Calculated properties

Calculations on CaRhIn2 (space group Cmcm, No. 63) with DFT-r2SCAN yield an EFG Vzz (Ca) of -2.88 ×10²¹ V/m², an electric field gradient asymmetry η at the calcium nucleus of 0.94, an absolute value of eQV_zz/h at the calcium nucleus of 2.85 MHz, a highest Ca NQR frequency of 0.551 MHz, an EFG Vzz (Rh) of 4.40 ×10²¹ V/m² and an electric field gradient asymmetry η at the rhodium nucleus of 0.16.
With r2SCAN+rVV10, we obtain for C15H13Cl2N3O5Pt (space group P-1, No. 2) a formation energy per atom of -0.15 eV/atom.
Calculations on Sc2Zn3Ga (space group Pmm2, No. 25) with DFT-r2SCAN yield a maximum ρλ over the transport axes of 18.3 ×10⁻¹⁶ Ω m² and a spin polarization of the current of -9 %.
With DFT-r2SCAN, we obtain for Pt2CoGa (space group P4/mmm, No. 123) a formation energy per atom of -0.42 eV/atom.
With DFT-r2SCAN, we obtain for TiV4Mo (space group F-43m) a Re(ε) at 633 nm of 0.24 and an Im(ε) at 633 nm of 47.
Calculations on FeNi14As (space group P4/mmm, No. 123) with DFT-r2SCAN yield a number of electrons in occupied 4p states per As atom of 3.8 and a DOS-weighted average of E − EF over occupied As 4p states of -5.90 eV.
Calculations on Na2CdSe2 (space group P3m1, No. 156) with r2SCAN+rVV10 yield a me* (DOS) of 0.14 m_e, a conduction-band effective DOS at 300 K of 1.3e+18 cm^-3, a gap to the next-higher conduction band of 3.12 eV, a mh* of 0.99 m_e, a m*_DOS,h of 1.2 m_e and a valence band effective density of states Nv at 300 K of 3.1e+19 cm^-3.
Calculations on ZrPt3Zn2 (space group P-3m1, No. 164) with DFT-r2SCAN yield a Drude plasma frequency of 4.82 eV, a vF,rms of 6.63 ×10⁵ m/s, a ρ·λ of 15.1 ×10⁻¹⁶ Ω m², an ωp,min of 3.29 eV, a highest plasma frequency ωp in any direction of 5.43 eV and a figure of merit ρλ along the optimal transport axis of 12.2 ×10⁻¹⁶ Ω m².
Calculations on SrFeF4 (space group C2/c) with r2SCAN+U yield an EFG Vzz (Sr) of 3.44 ×10²¹ V/m², an electric field gradient asymmetry η at the strontium nucleus of 0.70, an absolute value of eQV_zz/h at the strontium nucleus of 25.3 MHz, a highest Sr NQR frequency of 4.05 MHz, an EFG Vzz (Fe) of 18.2 ×10²¹ V/m² and an electric field gradient asymmetry η at the iron nucleus of 0.43.
With DFT-r2SCAN, we obtain for Ta4FeAl (space group P4/mcc, No. 124) a cell volume per atom of 16.6 Å^3/atom.
Calculations on Sr3Au4Sn2 (space group C2/m, No. 12) with DFT-r2SCAN yield a number of electrons in occupied 5d states per Au atom of 9.8, a DOS-weighted average of E − EF over occupied Au 5d states of -4.55 eV, a number of electrons in occupied 5s states per Sn atom of 1.7, a DOS-weighted average of E − EF over occupied Sn 5s states of -7.21 eV, a number of electrons in occupied 5p states per Sn atom of 3.4 and a DOS-weighted average of E − EF over occupied Sn 5p states of -2.43 eV.
Calculations on C15H13FN2O (space group C2, No. 5) with r2SCAN+rVV10 yield a me* (DOS) of 3.1 m_e, a conduction-band effective DOS at 300 K of 1.4e+20 cm^-3, a gap to the next-higher conduction band of 0.04 eV, a mh* of 4.0 m_e, a m*_DOS,h of 9.4 m_e and a valence band effective density of states Nv at 300 K of 7.3e+20 cm^-3.
Calculations on Nd2WO6 (space group C2/c, No. 15) with r2SCAN shifted to the HSE06 gap yield a b-axis refractive index at 589 nm of 2.07, a refractive index at 589 nm normal to the ab plane of 2.10 and an index of refraction for a-polarized light (589 nm) of 2.15.
With r2SCAN+rVV10 shifted to the HSE06 gap, we obtain for KGe2Se4 (space group Cm, No. 8) a theoretical absorption edge offset above Eg of 0.31 eV, an optical absorption edge at 10 μm⁻¹ (direct transitions only) of 3.03 eV, an optical absorption coefficient for vertical transitions at a wavelength of 589 nm of 0.00 per μm and an ideal solar conversion efficiency of a 0.5 micron thick PV cell without phonon-assisted absorption of 10.0 %.
With r2SCAN+rVV10, we obtain for CsGdMnTe3 (space group Cmcm) an energy separation to the next valence band of the same spin of 0.00 eV.
Calculations on LaYbZn2 (space group Fm-3m) with DFT-r2SCAN yield a Re(ε) at 633 nm of -1.7 and an Im(ε) at 633 nm of 19.
With DFT-r2SCAN, we obtain for La2CoCu (space group P21/m, No. 11) a maximum sphere-projected spin moment of 1.27 μ_B.
Calculations on Ca2MnRhO6 (space group P21/m) with r2SCAN+U yield a theoretical insulating-spin bandgap of 1.36 eV.
Calculations on AlTeBr (space group P21/c, No. 14) with r2SCAN+rVV10 yield an electron effective mass along the b axis of 0.74 m_e, an electron effective mass at 9° from the normal to the ab plane of 0.98 m_e and an effective electron mass at 9° to the a direction of 2.5 m_e.
Calculations on Y8PtSe3S4 (space group R-3m) with DFT-r2SCAN yield an imaginary dielectric function ε2 (interband only) at 3 eV of 3.0 and an imaginary dielectric function ε2 (interband only) at 5 eV of 5.6.
With DFT-r2SCAN, we obtain for Mg2IrGe2 (space group C2/m, No. 12) a second-order elastic constant C44 of 23.1 GPa, a second-order elastic constant C55 of 54.0 GPa, a second-order elastic constant C66 of 32.8 GPa, a second-order elastic constant C15 of 5.2 GPa, a second-order elastic constant C25 of 12.1 GPa and a second-order elastic constant C35 of 5.1 GPa.
Calculations on RbNaAt2 (space group R-3m, No. 166) with DFT-HSE06 yield a theoretical E_gap of 3.62 eV.
Calculations on ZrH2Te (space group R3m, No. 160) with r2SCAN shifted to the HSE06 gap yield a refractive index n (λ → ∞) of 4.15, an optical permittivity ε_opt of 17.3, a refractive index at 589 nm of 3.38, a zero-frequency electronic birefringence Δn(0) of 0.759, a birefringence (λ = 589 nm) of 0.862 and an optical absorption edge at 1 μm⁻¹ (direct transitions only) of 1.13 eV.
With DFT-HSE06, we obtain for CaNbO2N (space group Pmc21, No. 26) a theoretical direct gap Eg^dir of 2.98 eV and a theoretical band gap in the presence of spin-orbit coupling of 2.76 eV. Experiment gives CaNbO2N (alloy, Pnma) a band gap of 2.1 eV (optical absorption edge).
Calculations on TaW5Mo2 (space group Pbam, No. 55) with DFT-r2SCAN yield a Re(ε) at 633 nm of -1.8 and an Im(ε) at 633 nm of 23.
Calculations on TiNbCu2Ge4 (space group P4mm, No. 99) with DFT-r2SCAN yield an EFG Vzz (Ti) of -0.52 ×10²¹ V/m², an electric field gradient asymmetry η at the titanium nucleus of 0.00, an absolute value of eQV_zz/h at the titanium nucleus of 3.09 MHz, a highest Ti NQR frequency of 0.663 MHz, an EFG Vzz (Nb) of -2.37 ×10²¹ V/m² and an electric field gradient asymmetry η at the niobium nucleus of 0.00.
Calculations on Sr2Cu4AsP3 (space group P-4m2) with DFT-r2SCAN yield a number of electrons in occupied 3p states per P atom of 4.3 and a DOS-weighted average of E − EF over occupied P 3p states of -3.40 eV.
With DFT-r2SCAN, we obtain for Zr3TiC2Se2 (space group P3m1) an imaginary dielectric function ε2 (interband only) at 3 eV of 8.7 and an imaginary dielectric function ε2 (interband only) at 5 eV of 11.
Calculations on HfPd4Pt3 (space group Immm, No. 71) with DFT-r2SCAN yield a shortest Pt–Pt distance of 2.76 angstrom, a first-neighbor distance r(Pd–Pt) of 2.77 angstrom, a first-neighbor distance r(Hf–Pd) of 2.78 angstrom and a shortest Pd–Pd distance of 2.78 angstrom.
Calculations on SrPtBi2 (space group Cmcm) with r2SCAN+rVV10 yield an average net Bader charge per Sr atom of 1.44 e, an average net Bader charge per Pt atom of -1.09 e and an average net Bader charge per Bi atom of -0.17 e.
Calculations on Cr3Pd12Ga (space group P4/mmm) with DFT-r2SCAN yield an average net Bader charge per Cr atom of 1.03 e, an average net Bader charge per Pd atom of -0.31 e and an average net Bader charge per Ga atom of 0.69 e.
With r2SCAN with spin–orbit coupling, we obtain for orthorhombic CoSe2 an orbital magnetic moment of cobalt with spins along the b axis of 0.051 μ_B, an orbital magnetic moment of selenium with spins along the b axis of 0.005 μ_B, an orbital contribution to the Co magnetic moment with spins oriented along the c axis of 0.052 μ_B and an orbital contribution to the Se magnetic moment with spins oriented along the c axis of 0.003 μ_B.